DFT results

| Compound | Space group | Case | Functional | Result | experimental value |
|---|---|---|---|---|---|
| BaSc3Te6 | C2/m | - | r²SCAN | ΔHf -1.5 eV atom⁻¹ | - |
| C16 Zr2Fe | - | no spin | r²SCAN | mean atomic volume 19 Å³ per atom | Zr2Fe (I4/mcm): volume = 19.01 Å³/atom (diffraction) |
| CsRb2Ag2GaS4 | P21/c | - | r²SCAN+rVV10 | bulk modulus B0 21 GPa | - |
| CuZnSe2 | R3m | - | GGA-PBEsol | ΔHf -0.4 eV atom⁻¹ | - |